- layered NbLiO2, (11-20) in-plane biaxial strain of +0.8%: r2SCANh calculated lowest direct band-gap energy E_dir 2.302 eV
- GeBiTe2Se (space group C2), -0.5% biaxial strain in the (001) plane: r2SCAN+D3(BJ) calculated lowest direct band-gap energy E_dir 0.570 eV
- Ga4As2BiP (space group I-4), ε_biax = +1.6% in the (110) plane, all other strains zero: HSE12s calculated lowest direct band-gap energy E_dir 0.482 eV, E_strain 6.253 meV per atom, ⟨σ∥⟩ (tension positive) 2.516 GPa
- GeSb4Se7 (space group P-3m1): HISS calculated lowest direct band-gap energy E_dir 0.492 eV
- zinc-blende AlN, uniaxial strain ε = +3% along [001]: GW (G0W0 from HSE06) calculated lowest direct band-gap energy E_dir 6.311 eV; vs measured: AlN (F-43m): smallest direct gap = 5.93 eV (film, spectroscopic ellipsometry)
- BAs (space group R-3m), on the lattice of BP: HSE06 calculated lowest direct band-gap energy E_dir 3.273 eV; vs measured: unstrained BAs (F-43m): smallest direct gap = 4.12 eV (298 K, ellipsometry)
- rutile ZnF2: GLLB-SC calculated lowest direct band-gap energy E_dir 6.691 eV; vs measured: band gap = 7.0 eV
- SrLa2SnO6 (space group R3): PBEsol+D3 calculated lowest direct band-gap energy E_dir 3.590 eV